[PBEsol] antiperovskite Sc₃TlC: G_Hill = 88.87 GPa, isotropic Young's modulus in the Voigt–Reuss–Hill (VRH) scheme = 208.6 GPa, C11 = 235.3 GPa, C12 = 42.10 GPa, C44 = 84.06 GPa, isotropic Poisson ratio (VRH) = 0.174
[PET-OMat-S (machine-learned potential)] Ag₄MoTe₄ [I4̄2m, #121]: G_Hill = 8.84 GPa, isotropic Young's modulus in the Voigt–Reuss–Hill (VRH) scheme = 24.34 GPa, C11 = 41.33 GPa, C12 = 27.99 GPa, C13 = 28.62 GPa, C33 = 42.62 GPa
[r2SCAN] HfMgTi₂P₂ [I4mm, #107]: G_Hill = 59.51 GPa, isotropic Young's modulus in the Voigt–Reuss–Hill (VRH) scheme = 154.7 GPa, C11 = 155.9 GPa, C12 = 106.8 GPa, C13 = 102.5 GPa, C33 = 243.1 GPa
[PET-OMat-S (machine-learned potential)] Sr₂ZnGeN [P2₁/m, #11]: G_Hill = 27.86 GPa, isotropic Young's modulus in the Voigt–Reuss–Hill (VRH) scheme = 69.37 GPa, isotropic Poisson ratio (VRH) = 0.245, polycrystalline P-wave velocity = 4.247 km/s, transverse acoustic velocity vT in polycrystalline form = 2.468 km/s, Debye temperature (elastic) = 283.6 K
[MACE-MPA-0 (machine-learned potential)] Mn4CuGaC2 [P-6m2]: G_Hill = 76.72 GPa, isotropic Young's modulus in the Voigt–Reuss–Hill (VRH) scheme = 191.2 GPa, C11 = 246.0 GPa, C12 = 78.00 GPa, C13 = 72.29 GPa, C33 = 200.4 GPa
[EAM (force field)] Co₆Pt₂FeNi [Amm2, #38]: G_Hill = 53.91 GPa, isotropic Young's modulus in the Voigt–Reuss–Hill (VRH) scheme = 147.9 GPa, isotropic Poisson ratio (VRH) = 0.372, polycrystalline P-wave velocity = 4.658 km/s, transverse acoustic velocity vT in polycrystalline form = 2.106 km/s, Debye temperature (elastic) = 311.2 K
[MACE-MPA-0 (machine-learned potential)] NaAg₃HfS₄ [P4̄3m, #215]: G_Hill = 14.94 GPa, isotropic Young's modulus in the Voigt–Reuss–Hill (VRH) scheme = 38.82 GPa, C11 = 57.19 GPa, C12 = 19.61 GPa, C44 = 12.82 GPa, isotropic Poisson ratio (VRH) = 0.299
[r2SCAN+D3(BJ)] CO2 [Pnma]: G_Hill = 4.18 GPa, isotropic Young's modulus in the Voigt–Reuss–Hill (VRH) scheme = 10.84 GPa, isotropic Poisson ratio (VRH) = 0.297 [measured: CO2 (Pa-3): Poisson's ratio 0.26 (80 K); CO2 (solid, Pa-3): Young's modulus 13.12 GPa (80 K)]
[PET-OMat-S (machine-learned potential)] ZrV₂N [P4/nmm, #129]: G_Hill = 75.01 GPa, isotropic Young's modulus in the Voigt–Reuss–Hill (VRH) scheme = 199.1 GPa, C11 = 313.7 GPa, C12 = 152.4 GPa, C13 = 121.9 GPa, C33 = 307.1 GPa
[PET-MAD-S 1.6 (machine-learned potential)] Rb₂NbCl₆ [Fm3̄m, #225], in the unit cell of Rb₂NbBr₆: G_Hill = 3.69 GPa, isotropic Young's modulus in the Voigt–Reuss–Hill (VRH) scheme = 8.61 GPa, C11 = 8.93 GPa, C12 = 1.98 GPa, C44 = 3.84 GPa, isotropic Poisson ratio (VRH) = 0.166
[SevenNet-0 (machine-learned potential)] BaSrO₄ [C2/m, #12]: G_Hill = 23.53 GPa, isotropic Young's modulus in the Voigt–Reuss–Hill (VRH) scheme = 61.81 GPa, isotropic Poisson ratio (VRH) = 0.313, polycrystalline P-wave velocity = 4.208 km/s, transverse acoustic velocity vT in polycrystalline form = 2.194 km/s, Debye temperature (elastic) = 287.9 K
[SevenNet-0 (machine-learned potential)] TiMoFe [Imma, #74]: G_Hill = 47.47 GPa, isotropic Young's modulus in the Voigt–Reuss–Hill (VRH) scheme = 130.7 GPa, isotropic Poisson ratio (VRH) = 0.377, polycrystalline P-wave velocity = 5.632 km/s, transverse acoustic velocity vT in polycrystalline form = 2.505 km/s, Debye temperature (elastic) = 344.2 K
[PET-OMat-S (machine-learned potential)] Co₆BPb₂ [P6̄2m, #189]: G_Hill = 16.62 GPa, isotropic Young's modulus in the Voigt–Reuss–Hill (VRH) scheme = 47.25 GPa, C11 = 119.8 GPa, C12 = 107.8 GPa, C13 = 78.17 GPa, C33 = 136.6 GPa
[SevenNet-l3i5 (machine-learned potential)] BaSrMgGa₂Sb₄ [Cm, #8] (remark: doubtful: it relaxed to a cell whose proportions differ from the given one's by over 8%): G_Hill = 9.25 GPa, isotropic Young's modulus in the Voigt–Reuss–Hill (VRH) scheme = 25.19 GPa, isotropic Poisson ratio (VRH) = 0.361, polycrystalline P-wave velocity = 2.805 km/s, transverse acoustic velocity vT in polycrystalline form = 1.307 km/s, Debye temperature (elastic) = 141.3 K
[PET-OMat-S (machine-learned potential)] BaCu₂P₂ [P4/nmm, #129]: G_Hill = 39.23 GPa, isotropic Young's modulus in the Voigt–Reuss–Hill (VRH) scheme = 99.92 GPa, C11 = 118.3 GPa, C12 = 64.26 GPa, C13 = 52.40 GPa, C33 = 94.87 GPa
[SevenNet-l3i5 (machine-learned potential)] MgCdZn₄Se₆ [P3m1, #156]: G_Hill = 17.57 GPa, isotropic Young's modulus in the Voigt–Reuss–Hill (VRH) scheme = 47.22 GPa, C11 = 77.06 GPa, C12 = 37.27 GPa, C13 = 33.72 GPa, C33 = 91.73 GPa
[r2SCAN] Cs₂PdH₆ [Fm3̄m, #225], in the unit cell of Rb₂PdH₆: G_Hill = 4.60 GPa, isotropic Young's modulus in the Voigt–Reuss–Hill (VRH) scheme = 13.04 GPa, C11 = 31.72 GPa, C12 = 23.59 GPa, C44 = 4.99 GPa
[PET-OMAD-S (machine-learned potential)] Au₈AgPb₂ [C2/m, #12]: G_Hill = 12.78 GPa, isotropic Young's modulus in the Voigt–Reuss–Hill (VRH) scheme = 36.67 GPa, isotropic Poisson ratio (VRH) = 0.435, polycrystalline P-wave velocity = 2.615 km/s, transverse acoustic velocity vT in polycrystalline form = 0.889 km/s, Debye temperature (elastic) = 111.7 K
[MACE-MPA-0 (machine-learned potential)] Hg₅S₄Te [I4̄, #82]: G_Hill = 13.66 GPa, isotropic Young's modulus in the Voigt–Reuss–Hill (VRH) scheme = 36.91 GPa, C11 = 56.20 GPa, C12 = 31.18 GPa, C13 = 36.41 GPa, C33 = 51.96 GPa
[PET-OMAD-S (machine-learned potential)] SrTiIrGa [F-43m]: G_Hill = 15.40 GPa, isotropic Young's modulus in the Voigt–Reuss–Hill (VRH) scheme = 44.17 GPa, C11 = 144.8 GPa, C12 = 95.48 GPa, C44 = 11.12 GPa, isotropic Poisson ratio (VRH) = 0.434
[SevenNet-l3i5 (machine-learned potential)] IrPd₇ [Fm3̄m, #225]: G_Hill = 60.41 GPa, isotropic Young's modulus in the Voigt–Reuss–Hill (VRH) scheme = 163.7 GPa, C11 = 233.0 GPa, C12 = 165.8 GPa, C44 = 89.42 GPa, isotropic Poisson ratio (VRH) = 0.355
[PET-OMat-S (machine-learned potential)] Zr₂Sn₂FeCo [P42₁2, #90]: G_Hill = 62.62 GPa, isotropic Young's modulus in the Voigt–Reuss–Hill (VRH) scheme = 157.9 GPa, C11 = 183.5 GPa, C12 = 44.43 GPa, C13 = 84.03 GPa, C33 = 214.6 GPa
[PET-OMAD-S (machine-learned potential)] InAl₂As₂Sb [Cm, #8], in the unit cell of InAl₂P₂Sb: G_Hill = 27.91 GPa, isotropic Young's modulus in the Voigt–Reuss–Hill (VRH) scheme = 74.96 GPa, isotropic Poisson ratio (VRH) = 0.343, polycrystalline P-wave velocity = 4.846 km/s, transverse acoustic velocity vT in polycrystalline form = 2.371 km/s, Debye temperature (elastic) = 272.8 K
[SevenNet-l3i5 (machine-learned potential)] TiNiCo₂ [P4/mmm, #123] (remark: doubtful: it relaxed to a cell whose proportions differ from the given one's by over 8%): G_Hill = 63.15 GPa, isotropic Young's modulus in the Voigt–Reuss–Hill (VRH) scheme = 168.9 GPa, C11 = 227.1 GPa, C12 = 136.2 GPa, C13 = 152.3 GPa, C33 = 225.7 GPa